Computed values

Within DFT (PBE), Sm₂RhPd₃In₂ [No. 224] is found to have a volume per atom of 20.1 A^3/atom.

diboron trioxide (B₂O₃) [No. 43] (gap: HSE06, wavelength: 589, thickness: 500) was studied in r²SCAN with independent particles and HSE06's gap, where its high-frequency dielectric constant ε∞ in the independent-particle approximation equals 2.40.

Ca₂CoOsO₆ [No. 148] was studied in r²SCAN+rVV10, where its formation energy per atom equals -2.13 eV atom⁻¹.

Pb₃WO₆ [No. 1] was studied in DFT (r2SCAN), where its volume per atom equals 16.0 A^3/atom.

Na2ZnSiO4 [Pc] was studied in DFT (r2SCAN), where its volume per atom equals 12.5 A^3/atom. In experiments on it, the volume is 12.51 Å³/atom (diffraction).

Within DFT (PBE), Y₃URu₄ [No. 217] is found to have a formation energy per atom of -0.29 eV atom⁻¹.

Within r²SCAN+rVV10, AgGaCl6 [P2/c] is found to have a mass density of 2.99 g/cc, a ΔE vs. competing phases of 87 meV per atom and an atomisation energy per atom of 2.61 eV atom⁻¹.

Within DFT (r2SCAN), Co₂Ni₂Be₃Si [No. 166] is found to have a net magnetization of 0.00 Bohr magnetons per atom.

Li3Fe2O5 [C2/m] was studied in r²SCAN+U, where its formation energy per atom equals -1.88 eV atom⁻¹.

Within DFT (r2SCAN), ordered Sr₀.₅Ca₀.₅CO₃ [No. 2] is found to have a mass density of 3.21 g/cc, a ΔE vs. competing phases of 12 meV per atom and an atomisation energy per atom of 6.05 eV atom⁻¹.

AgZnF₄ [No. 14] was studied in a test of r²SCAN+rVV10's magnetic order (no splitting calculated), where its average altermagnetic splitting ⟨ΔE⟩ from HSE06 equals 0.000 eV.

Within DFT (r2SCAN), Ni₃InGaSe₂ [No. 166] is found to have a volume per atom of 16.1 A^3/atom.